Computed values

crystal & space group & case & expt. & method & remark & result \\
\hline
SnGe$_{2}$SiS$_{8}$ & #81 & constrained to the SnGe$_{2}$SiSe$_{8}$ lattice & - & HSE06 & - & calculated band gap 3.40 eV \\
Ti$_{4}$Ga$_{3}$ intermetallic & #191 & - & - & PET-MAD-S 1.6 (machine-learned potential) & without LO-TO splitting & top optical phonon 350 cm-1 \\
Sr$_{2}$Fe$_{2}$OS$_{2}$Cl$_{2}$ & #139 & - & - & r²SCAN & without LO-TO splitting & top optical phonon 354 cm-1 \\
strontium gold copper germanide (SrAuCuGe$_{2}$) & #119 & (001)-plane biaxial strain: +1.5% & - & PBEsol & without LO-TO splitting & top optical phonon 214 cm-1 \\
lanthanum yttrium bismuth antimonide (La$_{4}$Y$_{4}$BiSb$_{3}$) & #107 & - & - & PET-MAD-S 1.6 (machine-learned potential) & - & shear modulus (Hill average) 26.74 GPa; Young's modulus (Hill average) 68.42 GPa; highest zone-centre vibration of the computed cell 175.8 cm⁻¹; energy of mixing from LaYBi and LaYSb in the P4/nmm structure 1.487 meV/atom; Poisson's ratio (Hill average) 0.279; longitudinal speed of sound in a polycrystal 3.654 km/s \\
LaCoAl$_{6}$ intermetallic & #123 & - & - & PBEsol & - & bulk modulus 91 GPa \\
GaPbIO$_{6}$ & #149 & (0001)-plane biaxial strain: +0.5% & - & MACE-MPA-0 (machine-learned potential) & - & volume 14.7 Å³/atom \\
calcium vanadium oxide (Ca$_{3}$V$_{2}$O$_{8}$) & #12 & - & Ca3V2O8 (R3c): optical gap 3.55 eV (powder, UV-vis diffuse reflectance onset) & PBEsol & - & calculated band gap 3.42 eV \\
BiCuSeO & #129 & (001)-plane biaxial strain: +1.5% & - & PET-OMAD-S (machine-learned potential) & - & volume 17.0 Å³/atom \\
zinc titanium nitride (ZnTiN$_{2}$) & #122 & - & - & DD-PBE0 & - & calculated band gap 2.62 eV \\
PtZn$_{2}$ intermetallic & #139 & - & - & PBEsol & - & resistivity times mean free path, ρλ (in the basal plane) 10.53 10⁻¹⁶ Ω m²; resistivity times mean free path, ρλ (along c) 7.316 10⁻¹⁶ Ω m² \\
ZnO2 & Pa-3 & +3% biaxial strain in the (001) plane & ZnO2 (Pa-3): band gap 4.5 eV (nanostructure, optical measurement) & RS-DDH & - & calculated band gap 5.18 eV \\
Al$_{4}$SnSiTe$_{2}$ & #82 & constrained to the Al$_{4}$SnSiSe$_{2}$ lattice & - & r2SCAN-L & - & calculated band gap 0.96 eV \\
barium strontium calcium selenide (BaSr$_{2}$CaSe$_{4}$) & #10 & uniaxially strained by -3% along [100], zero transverse strain & - & r²SCAN & - & lowest optical phonon at the zone centre (negative if imaginary) 63.15 cm⁻¹ \\
ZrN$_{2}$O$_{6}$F$_{2}$ & #164 & - & - & r2SCAN+D3(BJ) & doubtful & hole mass (harmonic mean over directions) 2.525 m_e \\
strontium palladium hydride (Sr$_{2}$PdH$_{4}$) & #139 & - & - & r²SCAN & - & density 4.526 g/cm³; mean distance to the nearest neighbour 2.091 Å; lattice constant a 3.819 Å; lattice constant c 14.38 Å; mean distance from the Sr site to its 8 nearest neighbours 2.576 Å \\
hafnium cobalt germanide (HfCoGe$_{2}$) & #129 & - & - & PET-OMat-S (machine-learned potential) & - & volume 15.9 Å³/atom \\
In$_{3}$Ga$_{2}$As$_{4}$P & #8 & - & - & r²SCAN & - & mean electron mass 0.03 m_e \\
magnesium zinc cadmium sulfide (MgZn$_{5}$CdS$_{7}$) & #8 & - & - & r²SCAN & - & mean electron mass 0.21 m_e \\
LuScSi2O7 & C2 & - & - & r²SCAN & - & mean distance from the Sc site to its 6 nearest neighbours 2.122 Å \\
cubic ZnTe & - & +1.6% strain applied along the [111] axis & unstrained ZnTe (F-43m): band gap 2.26 eV (bulk) & HSE06 & - & calculated band gap 2.15 eV \\
potassium aluminum gallium sulfide (K$_{2}$AlGaS$_{4}$) & #5 & - & - & TPSSh & - & calculated band gap 4.32 eV \\
VAl$_{2}$ intermetallic & #65 & constrained to the TiAl$_{2}$ lattice & - & PBEsol & - & phonon-limited resistivity at 300 K 42.8 μΩ cm \\
NaAsSe$_{2}$ & #166 & - & - & PBEsol & - & bulk modulus 45 GPa \\
CaNi3 & R-3m & - & - & PBEsol & - & lowest optical phonon at the zone centre (negative if imaginary) 97.99 cm⁻¹ \\
strontium hafnium vanadium oxide (SrHfV$_{2}$O$_{8}$) & #12 & uniaxially strained by +1.5% along [001], zero transverse strain & - & rSCAN & - & calculated smallest direct gap 3.510 eV \\
InGa$_{4}$PBi$_{4}$ & #160 & - & - & PBEsol & - & density of states within about 0.2 eV of the Fermi level 0.142 states/eV per atom \\
MgCu2Ga & P4/mmm & - & - & PBEsol & - & elastic Debye temperature 330.5 K \\
HfPt$_{2}$Ni intermetallic & #139 & - & - & r²SCAN & - & phonon-limited resistivity at 300 K 14.2 μΩ cm \\
AgCuHgSiSe$_{4}$ & #82 & - & - & PBEsol & doubtful & lattice thermal conductivity across the c axis at 300 K 0.942 W/(m K) \\
YLuVAsO$_{8}$ & #119 & - & - & PBEsol & - & static permittivity 10.9 \\
iron germanide (Fe$_{3}$Ge) & #221 & (001)-plane biaxial strain: -1.6% & unstrained Fe3Ge (Pm-3m): ordered moment 2.2 μB (for Fe, magnetization and Mossbauer spectroscopy) & PBEsol & - & density of states within about 0.2 eV of the Fermi level 0.782 states/eV per atom; mean Fermi velocity 2.328 10⁵ m/s; spin polarisation near the Fermi level -62.50 %; largest spin moment on one atom 2.177 μB; energy relative to the unstrained cell 3.572 meV/atom; mean in-plane stress, positive in tension -3.403 GPa \\